Simulation summary

Calculations on CrO2F2 (#14) with r2SCAN+rVV10 yield a volumetric mass density of 3.31 g/cm^3, a formation energy with respect to competing phases of 115 meV per atom and an energy of cohesion of 4.27 eV atom⁻¹.

With r2SCAN+rVV10, we obtain for Tl2CeAg2Te4 (#12) an average volume per atom of 30.3 Å^3/atom.

With the study of a defect in DD-RSH-CAM (on r2SCAN's structures), we obtain for N_O in LaCuW2O8 (#2) an acceptor charge transition level (CTL) of the defect above EV in DD-RSH-CAM of 2.62 eV.

With r2SCAN+rVV10, we obtain for Y4In2O (P21/m) an enthalpy of formation of -1.32 eV atom⁻¹.

Measurements on Ga2Se3 (F-43m) find a Young's modulus of 60.5 GPa (Berkovich nanoindentation). With r2SCAN+D4, we obtain for Ga2Se3 (R-3m) a G of 22 GPa and a Young modulus of 56 GPa.

With r²SCAN, we obtain for Zr4GaC3(10-12) (#194) a surface formation energy of 2.26 J/m^2.

Calculations on Mn3Co4Al(110) (#139) with r²SCAN yield a surface formation energy of 2.24 J/m^2.

With r2SCAN, for its lowest face, we obtain for BiRu2O6 (P-31m) a surface energy of 0.66 J/m^2 and an ionisation energy (IE) for this crystal face of 4.26 eV.